Simulation summary

Crystal & Space group & System & Functional & Remark & Result & experiment \\
\hline
Si$_{2}$GeO$_{6}$ & C222 & - & SevenNet-l3i5 (machine-learned potential) & - & ΔH$_{f}$ -2.37 eV/atom & - \\
Li2TaNbO6 & R-3 & +1.12% shear strain between [11-20] and [1-100] & MACE-MPA-0 (machine-learned potential) & - & energy relative to the unstrained structure 0.452 meV atom⁻¹; shearing stress 1.177 GPa & - \\
Pd$_{3}$As & I$\bar{4}$ & biaxially strained by -2% in the (001) plane & r²SCAN & - & atomic volume 15.2 Å³/atom & - \\
LiFeAs & P4/nmm & uniaxial strain ∥ [001]: +1.5% & PET-OMat-S (machine-learned potential) & - & atomic volume 14.6 Å³/atom & unstrained LiFeAs (P4/nmm): volume = 14.94 Å³/atom (100 K, diffraction) \\
Zn$_{4}$SO$_{7}$ & F$\bar{4}$3m & - & PET-MAD-S 1.6 (machine-learned potential) & without LO-TO splitting & maximum zone-center phonon frequency (no LO-TO splitting) 706 cm^-1 & - \\
ordered PbSe$_{0.5}$Te$_{0.5}$ & R3m & - & PBEsol & without LO-TO splitting & maximum zone-center phonon frequency (no LO-TO splitting) 152 cm^-1 & - \\
cubic perovskite KFeF$_{3}$ & - & - & PBE & not the ground state & atomic volume 14.3 Å³/atom & volume = 13.98 Å³/atom (diffraction) \\
SbI3Cl8 & P-1 & +1% uniaxial strain along [100] & PBE+D3 & - & energy relative to the unstrained structure 0.064 meV atom⁻¹; tension-positive uniaxial stress 0.084 GPa & - \\